crystal & symmetry & system & measured & theory & remark & result \\
\hline
Mg1 Si2 & R-3m & - & - & GGA-PBEsol & - & volume 19.0 Å³ per atom \\
tungsten(VI) chloride (WCl$_{6}$) & Im-3m & +0.5% biaxial strain in the (001) plane & - & r2SCAN+rVV10 & - & energy relative to the unstrained cell -0.104 meV/atom; mean in-plane stress, positive in tension 0.116 GPa \\
R8 Ge & R-3 & - & Ge (Fd-3m): volume 22.64 Å³/atom (298 K, diffraction) & LDA & - & volume 19.8 Å³ per atom \\
potassium tetrasilicate (K$_{2}$Si$_{4}$O$_{9}$) & P-1 & -2.4% uniaxial strain along [100], other dimensions held & - & GGA-PBEsol & - & energy relative to the unstrained cell 2.168 meV/atom; uniaxial stress, positive in tension -1.492 GPa \\
ordered Hf$_{0.5}$Ti$_{1.5}$N & Amm2 & +1% uniaxial strain along [010] & - & SCAN & - & calculated band gap 0.00 eV \\
Ba1 O7 Sn1 Ti2 & Imma & - & - & SevenNet-0 (machine-learned potential) & without LO-TO splitting & top optical phonon 979 cm⁻¹ \\
Ba2ZrTiO6 & P4/mmm & +3% uniaxial strain along [110] & - & rigid-ion Morse (force field) & - & energy relative to the unstrained cell 9.096 meV/atom; uniaxial stress, positive in tension 6.941 GPa \\
ordered Mg$_{0.25}$Zn$_{0.75}$O & Pm & - & - & HSE & doubtful: it includes the strain energy of another functional's geometry & energy relative to the Cc order 0.015 meV/atom \\